r2SCAN+D3(BJ) run on SrCu3O4 (Cmmm) finished: maximum site-projected spin moment = 0.575 μ_B
HISS run on TlFeBr3 (Pnma), (010) surface, 7.6 Å film finished: maximum site-projected spin moment = 3.611 μ_B
HSE06+D3(BJ) run on VSn₂TaSe₈ (P2/m, monoclinic) finished: maximum site-projected spin moment = 1.850 μ_B
PBEsol+U run on MgCd2CuO4 (Cmmm) finished: maximum site-projected spin moment = 0.625 μ_B
r2SCAN run on RaMoF₆ (R-3m, rhombohedral) finished: maximum site-projected spin moment = 1.292 μ_B
r2SCAN run on TlMo₂O₂Cl₇ (P-1, triclinic) finished: maximum site-projected spin moment = 0.868 μ_B
PBEsol+SOC run on CuC₄N₂H₄Cl₂ (C2/m, monoclinic) finished: maximum site-projected spin moment = 0.512 μ_B, maximum on-site orbital magnetic moment (absolute value) = 0.020 μ_B
HSE06 run on OII-hafnium oxide, Re substituting for Hf, 1 of 8 replaced (remark: doubtful: differences from other cells or methods may come from unequal k-meshes, smearings or other settings) finished: maximum site-projected spin moment = 1.686 μ_B
HLE16 run on BaNi2As2O8 (R-3) finished: maximum site-projected spin moment = 1.511 μ_B [expt.: ordered moment = 2 μB (for Ni, 4.2 K, neutron diffraction)]
rev-vdW-DF2 run on rhombohedral CrCl3 (R-3), sheet, 2 layers finished: maximum site-projected spin moment = 2.843 μ_B
HSE12s run on cobalt chromate (110) (Cmcm, orthorhombic), 13.4 Å thin film finished: maximum site-projected spin moment = 2.742 μ_B
HSE06 run on AuCoO₂ (11-20) (R-3m, rhombohedral), 12.9 Å thin film finished: maximum site-projected spin moment = 2.904 μ_B